Calculated properties

## CuSn2ZnO4 (P4mm, no. 99), under 2 GPa
DFT (LDA) results
V/N: 13.3 Å^3/atom

## Pt3Pd5Ge8 (Pm), +1% biaxial strain in the (100) plane
MACE-MPA-0 (machine-learned potential) results
V/N: 16.8 Å^3/atom

## BaSrNI (R3m, no. 160)
WC results
V/N: 28.3 Å^3/atom

## BN (Fmm2), +2.4% uniaxial strain along [100]
rVV10 results
V/N: 9.3 Å^3/atom
experiment: unstrained BN (F-43m): volume 5.91 Å³/atom (diffraction)

## fcc Ca
MEAM (force field) results
V/N: 43.4 Å^3/atom
experiment: volume 43.34 Å³/atom (diffraction)

## HfNb2Mo3N6 (P3m1, no. 156), under uniaxial strain of +3% in the [1-100] direction
DFT-r2SCAN results
V/N: 10.7 Å^3/atom

## ordered MgS0.5Se0.5 (P-4m2, no. 115)
DFT-PBE results
V/N: 24.9 Å^3/atom

## B1 CaS
PET-MAD-S 1.6+D3(BJ) (machine-learned potential) results
V/N: 22.8 Å^3/atom
experiment: volume 23.03 Å³/atom (diffraction)